According to PBEsol, cubic CoFe(110) (#221) (4.0 Å slab) has an E_vac − EF of 4.9 eV. At the HSE06+D3(BJ) level, a two-dimensional (2D) nanosheet of C (remark: doubtful) shows an E_vac − EF of 4.3 eV. According to LDA, a two-dimensional (2D) nanosheet of trigonal HfSbCl (#156) (number of layers: 1) (remark: doubtful) has an E_vac − EF of 4.2 eV. At the PBE level, the (110) surface of ScNbGa2 (P4/mmm) (4.1 Å film) shows an E_vac − EF of 3.6 eV. At the PBEsol level, orthorhombic NbW₂Mo₂(010) (#69) (4.5 Å slab) shows an E_vac − EF of 4.5 eV. At the PW91 level, the (101) surface of CuO (P42/mmc) (5.1 Å film) shows an E_vac − EF of 5.7 eV. Experimentally, CuO (tenorite, C2/c) has a work function of 5.3 eV. According to RPBE, orthorhombic TiNbSi₄(010) (#38) (5.3 Å slab) has an E_vac − EF of 4.4 eV. According to PBEsol, orthorhombic Zr₂GaBi(010) (#38) (7.8 Å slab) has an E_vac − EF of 3.9 eV. At the PBE level, cubic TiTe₂(001) (#227) (10.8 Å slab) shows an E_vac − EF of 4.9 eV. Measurements on TiTe2 (1T-CdI2 type, P-3m1) find a work function of 5.5 eV ((001) face, very-low-energy electron diffraction). According to PBE+D3(BJ), a two-dimensional (2D) nanosheet of monoclinic MoReS₄ (#12) (2 monolayers) has an E_vac − EF of 4.4 eV. At the PBE+D3(BJ) level, tetragonal SrGa₄(100) (#139) (8.8 Å slab) shows an E_vac − EF of 3.8 eV. According to PBEsol, a film with its surfaces parallel to the (112̄0) planes of AgAl₃ (about 10 Å thick, with zinc in place of the outermost silver) has an E_vac − EF of 4.1 eV. According to HSE06, a two-dimensional (2D) nanosheet of rhombohedral SnZnSe₂ (#160) (4 monolayers) (remark: doubtful: the step to a band edge, which was taken from another method's bands, may not hold here) has an E_vac − EF of 6.8 eV. According to PBE, trigonal MoSiC₂(112̄0) (#156) (7.8 Å slab) has an E_vac − EF of 4.6 eV. According to PBE, the (001) surface of marcasite FeTe2 (Pnnm) (5.8 Å film) (remark: doubtful) has an E_vac − EF of 4.7 eV. At the PBE level, the (110) surface of tetragonal WSi2 (I4/mmm) (15.9 Å film) shows an E_vac − EF of 4.4 eV. Experimentally, WSi2 (I4/mmm) has a work function of 4.62 eV. According to PBEsol, orthorhombic AuAg(010) (#59) (8.1 Å slab) has an E_vac − EF of 4.7 eV. At the RPBE level, tetragonal YNi₂B₂C(100) (#139) (7.0 Å slab) shows an E_vac − EF of 3.9 eV. At the vdW-DF-cx level, a sheet of ScInNb2S4Se4 (Cm) (2 layers) (remark: doubtful) shows an E_vac − EF of 5.5 eV. At the PBE+rVV10L level, the (10-10) surface of hcp Ru (P63/mmc) (11.7 Å film) shows an E_vac − EF of 4.9 eV. When the (10-10) surface of Ru (P63/mmc) is measured, the work function is 4.6 eV (single crystal, (10-10) face, recommended from several methods). At the PBE level, orthorhombic Si₃CGe₂(100) (#44) (5.4 Å slab) shows an E_vac − EF of 4.8 eV. According to PBE, hcp Cu(101̄1) (#194) (7.9 Å slab) has an E_vac − EF of 4.6 eV. As measured, Cu (phase not stated) has a work function of 4.42 eV (W0 in W = W0 + alpha T, extrapolated to 0 K, thermionic emission). According to rev-vdW-DF2, anti-NiAs-type NbN(101̄0) (10.3 Å slab) has an E_vac − EF of 4.0 eV. In experiments on NbN (phase not stated), the work function is 3.92 eV. According to PBE, MoPt2-type VNi₂(001) (15.0 Å slab) has an E_vac − EF of 4.9 eV. At the PBE level, trigonal Pd₅Ni(101̄0) (#164) (9.6 Å slab) shows an E_vac − EF of 4.9 eV. At the PBEsol level, tetragonal SnSb(100) (#119) (14.9 Å slab) shows an E_vac − EF of 4.2 eV. According to LDA, monoclinic Mn₂V₂O₇(010) (#12) (12.8 Å slab) has an E_vac − EF of 5.0 eV. At the r2SCAN level, the (010) surface of Ta3CN2 (Cm) (5.9 Å film) shows an E_vac − EF of 4.5 eV. According to PBE, omega-phase Ti(112̄0) (11.4 Å slab) has an E_vac − EF of 4.4 eV. As measured, Ti (P63/mmc) has a work function of 4.09 eV (thermionic emission). According to r2SCAN, trigonal NbVC(112̄0) (#156) (4.5 Å slab) has an E_vac − EF of 3.5 eV. According to WC, a film with its surfaces parallel to the (001) planes of NiSi (about 8 Å thick, with germanium in place of the outermost silicon) has an E_vac − EF of 4.6 eV. According to PBEsol, tetragonal ordered Ta₀.₅Nb₀.₅C(110) (#123) (4.4 Å slab) has an E_vac − EF of 3.5 eV.